Simulation summary

formula  space group  case  experiment  functional  remark  result
AgCdAlTe3  C222  -  -  HSE  -  magnetic moment 0.0 μB/atom
Ti$_{4}$O$_{3}$N  Pm-3m  -  -  r²SCAN  -  formation energy -2.4 eV/atom
alpha-Fe$_{6}$Ga$_{5}$  -  (11-1) facet  -  r²SCAN  -  surface energy 1.7 J/m2
Sc$_{2}$Rh$_{3}$Ge$_{5}$  C2/c  -  -  r²SCAN  -  shear modulus 44 GPa; Young's modulus 120 GPa
Nb$_{2}$Mn$_{3}$Si  P6$_{3}$/mmc  -  -  r²SCAN  -  density 7.66 g/cm³; energy above competing phases 25 meV/atom; cohesive energy 4.84 eV/atom; states at Fermi level 0.83 per eV per atom
IrCu  P4/nmm  -  -  r²SCAN, with independent particles  -  film's extinction coefficient k at 365 nm 3.49; film's refractive index n at 365 nm 2.17
Zr$_{7}$O$_{11}$N$_{2}$  P1  -  -  r²SCAN  -  density 5.96 g/cm³; energy above competing phases 36 meV/atom; cohesive energy 7.40 eV/atom
SmPdHg  P-62m  -  -  r²SCAN+rVV10  4f levels left out  calculated band gap 0.0 eV
TiTaSbO$_{6}$  Cc  -  -  r²SCANh  -  static dielectric constant 39
CaY2Se3  P-3m1  -  -  r²SCAN  -  formation energy -2.1 eV/atom
BaAl(BO3)F2  P-62c  -  -  an optimally tuned hybrid (PBE-based)  -  tuned share of exact exchange at short range 36.5 %; spread of the Wannier function that it's tuned on 1.09 Å²
Ca2Ru3O8  C2/m  (111) surface  -  r²SCAN  -  ionization potential 5.1 eV
ZnB4O7 (zinc tetraborate)  Cmcm, No. 63  -  -  r²SCAN  -  shear modulus 136 GPa; Young's modulus 343 GPa
CrB-type TaB  -  (131) facet  -  r²SCAN  -  surface energy 3.6 J/m2
AlGeO$_{3}$  P-31m  -  -  HSE  -  lattice thermal conductivity in its best direction at 300 K by the Boltzmann equation in HSE06 50.54 W/(m K)
Pb$_{3}$Cu$_{6}$ZnFe$_{2}$S$_{12}$  I-4  -  -  r²SCAN  without scattering by electrons or spins; metallic, and in good metals electrons carry most of the heat; the lattice part leaves out scattering by electrons, so may be too high  lattice thermal conductivity along a at 300 K by the Boltzmann equation in r2SCAN 2.77 W/(m K); lattice thermal conductivity along b at 300 K by the Boltzmann equation in r2SCAN 2.77 W/(m K); lattice thermal conductivity along c at 300 K by the Boltzmann equation in r2SCAN 1.82 W/(m K); mean lattice thermal conductivity with one isotope of each element at 300 K by the Boltzmann equation in r2SCAN 2.46 W/(m K); lattice thermal conductivity in its best direction at 300 K by the Boltzmann equation in r2SCAN 2.77 W/(m K)
MgZn4Se5  P3m1  -  -  phonons at Γ and the response to a field (r²SCAN)  -  static permittivity, as AMSET was given it 8.8; polar phonon's effective energy 32 meV
YMg$_{4}$Pd  Cmcm  -  -  r²SCAN  -  volume 23 Å³/atom
Li$_{2}$CdI$_{4}$  I-42m  -  -  r²SCAN+rVV10  -  density 4.21 g/cm³; energy above competing phases 17 meV/atom; cohesive energy 2.55 eV/atom
CuAu-ordered GaAlN$_{2}$  -  -  -  PBEsol, with HSE06's band energies  -  acoustic phonons' share of the electrons' resistance, to the nearest 5% 20 %; momentum relaxation time of electrons 160 fs; electron mobility from full matrix elements, along the best axis 1100 cm²/(V s); size of the Seebeck coefficient with 10¹⁸ electrons per cm³, by that model 290 μV/K; electrons' density-of-states mass on HSE06's bands 0.28 mₑ; electron mobility in the basal plane, where the crystal is tetragonal, trigonal or hexagonal 1100 cm²/(V s)
SrScPt  P4/nmm  -  -  r²SCAN, for the best-conducting or the mean polarisation  above a zero of ε1 at 1.16 eV that is too damped to count  energy of the lowest plasmon for the best-conducting or the mean polarisation 10.20 eV
RbTe  P6$_{3}$/mmc  -  -  r²SCAN  -  density 3.81 g/cm³; energy above competing phases 33 meV/atom; cohesive energy 2.50 eV/atom; states at Fermi level 0.87 per eV per atom
La(CN2)Cl  P21/m  -  volume = 15.92 Å³/atom (diffraction)  r²SCAN  -  volume 16 Å³/atom
Hg$_{8}$Bi  P-1  (11-1) facet  -  r²SCAN+rVV10  -  surface energy 0.5 J/m2